DFT results

1. orthorhombic Ta2NbC3 (tantalum niobium carbide) in Cmcm, (001) slab, 6.7 Å thick: DFT (r2SCAN) mean density of states in a window of roughly ±0.2 eV centred on EF 0.313 states/eV per atom
2. monoclinic intermetallic UFe8Al4 in C2/m, Ge substituting for Al, 1 out of 8: DFT (PBEsol) (remark: doubtful) cell parameter a 9.616 Å, b lattice parameter 8.366 Å, c 4.727 Å, ⟨d⟩ from the doped site to its 14 NNs 2.723 Å, volumetric strain based on volume per atom 0.510 %
3. Ru2Ir in P-3m1: vdW-DF-cx mean density of states in a window of roughly ±0.2 eV centred on EF 0.861 states/eV per atom
4. monoclinic Zr2TiS4Se2 in Cm, two-dimensional crystal, number of layers: 2: optB88-vdW (remark: doubtful) conduction-band effective mass 0.57 mₑ
5. hexagonal HfZrCS in P-6m2, F substituting for C, 1 out of 8: PET-MAD-S 1.6 (machine-learned potential) substitutional energy -0.52 eV
6. PdAu4In2 in Cmmm, Ag substituting for In, 1 in 8: PET-MAD-S 1.6 (machine-learned potential) substitutional energy 0.72 eV
7. orthorhombic ordered Cd0.5Zn0.5Se in Pmn2_1, neutral vacancy on the Cd sublattice, 32-site supercell: DFT (r2SCAN) average outward relaxation of the first-neighbor shell around the defect -0.210 Å, largest displacement magnitude among host-lattice atoms 0.298 Å
8. Sr8MgIn2 in Immm, (010) surface, 9.6 Å film: PET-OMat-S (machine-learned potential) γ_surf 0.35 J/m2
9. tetragonal intermetallic Mn2Ga5 in P4/mbm, Ni substituting for Mn, 1 out of 12: DFT (r2SCAN) substitutional energy 0.35 eV
10. monoclinic ordered W0.5Mo0.5S1.75Te0.25 in Pm, I substituting for Te, 1 out of 4: optB88-vdW (remark: doubtful: it includes the strain energy of another functional's geometry) substitutional energy 0.81 eV
11. Co5Ge3 in Cmmm: DFT (PBEsol) mean density of states in a window of roughly ±0.4 eV centred on EF 0.853 states/eV per atom, spin polarisation of the electronic states near the Fermi level -9.54 %, highest spin moment of any atom 0.422 μB
12. B1 ZrN: DFT (r2SCAN) volume 12.1 A^3/atom; vs expt.: volume 11.99 Å³/atom (diffraction)
13. Hf5ZrTi2N4 in P1, neutral Hf-on-Ti antisite, 36-atom cell: DFT (r2SCAN) mean density of states in a window of roughly ±0.4 eV centred on EF 0.417 states/eV per atom
14. γ-InSe in R3m, Ta substituting for In (site 2 of 2), 1 in 14: r²SCAN+D3(BJ) total magnetic moment per cell 2 μB, highest spin moment of any atom 1.077 μB
15. rhombohedral Cu2Sb3 (copper antimonide) in R-3c, (10-11) slab, 11.2 Å thick: OFR2 electron work function 4.38 eV
16. NbW3Si8 in P4/mmm, Sb substituting for Si (site 4 of 4), 1 in 32: r²SCAN+SOC substitutional energy 1.67 eV
17. hexagonal Nb3S4 (niobium sulfide) in P6_3/m: revTPSS mean density of states in a window of roughly ±0.4 eV centred on EF 0.442 states/eV per atom
18. parahibbingite (H3Fe2O3Cl), Co substituting for Fe (4-fold site), 1 out of 8: DFT (PBEsol) substitutional energy 0.30 eV
19. tetragonal Ba2SrMnS5O in I4mm: DFT (PBEsol) magnetic moment 0.21 μB/atom
20. hexagonal Ti4AuSbN2 in P-6m2, neutral vacancy on the N sublattice, 32-site supercell: DFT (r2SCAN) mean density of states in a window of roughly ±0.4 eV centred on EF 0.673 states/eV per atom
21. orthorhombic ordered CdS0.6Se0.2Te0.2(100) in Imm2, 8.5 Å thick: DFT (r2SCAN) calculated minimum vertical band gap 1.441 eV
22. FeCo6Ga3 in P21/m: SevenNet-l3i5 (machine-learned potential) B0 185 GPa
23. monoclinic BaH4O2Br2(001) in C2/c, 3.8 Å thick: hybrid DFT (HSE06) γ_surf 0.17 J/m2
24. tetragonal ordered Mg0.25Cd0.25Zn0.5O in P-42m, neutral Cd antisite on the Zn site, 32-site supercell: AM05+U calculated width of the largest electronic gap close to EF 1.177 eV, calculated ε(lowest unoccupied) − ε(highest occupied) 1.177 eV